Calculated properties

When BaCd3F8 (Pm-3m) is calculated with DFT (LDA) (remark: doubtful), the mh* (harmonic average over directions) is 2.338 m_e.
We ran DFT (LDA) on ordered Sc0.5In0.5N (R-3m) and found that its mh* (harmonic average over directions) is 0.410 m_e.
Experiment gives unstrained CaSi2 (3-layer polytype, R-3m) a resistivity of 33.2 μΩ cm (polycrystal, 273 K). When 3R-calcium disilicide (+1.2% uniaxial strain parallel to [11-20]) is calculated with DFT-PBEsol, the electrical resistivity at 300 K is 33.4 μΩ cm.
Measurements on Mg2Si (Fm-3m) find a band gap of 0.77 eV (antifluorite, 0 K, indirect). When Mg2Si (Fm-3m) is calculated with TPSS (remark: doubtful: the gap is so narrow that the bands may be crossed or inverted), the calculated band gap Eg is 0.10 eV.
We ran PET-OMAD-S (machine-learned potential) on ordered Li2Te0.75S0.25 (Pm-3m) and found that its G_Hill is 19.23 GPa, its polycrystalline Young's modulus (Hill) is 47.01 GPa, its frequency of the highest optical mode at Γ in the computed cell is 421.9 cm⁻¹, its Li2S–Li2Te mixing energy (Fm-3m endmembers as reference) is 27.06 meV/atom, its Hill-averaged Poisson ratio is 0.222 and its polycrystalline longitudinal elastic wave velocity vl is 4.107 km/s.
When RuNbN2 (P-3m1) (on the lattice of TaNbN2) is calculated with DFT-PBE, the density of electronic states g(E) within roughly 0.2 eV on either side of the Fermi level is 0.792 states/eV per atom.
In the lab, CaZn2Sb2 (P-3m1) shows a volume of 25.50 Å³/atom (diffraction). We ran PET-OMAD-S (machine-learned potential) on CaZn2Sb2 (P-3m1) and found that its atomic volume is 24.7 Å³ per atom.
We ran rev-vdW-DF2 on SiC (silicon carbide) (P-6m2) and found that its frequency of the lowest Γ-point optical mode (negative values denote imaginary frequencies) is 66.12 cm⁻¹.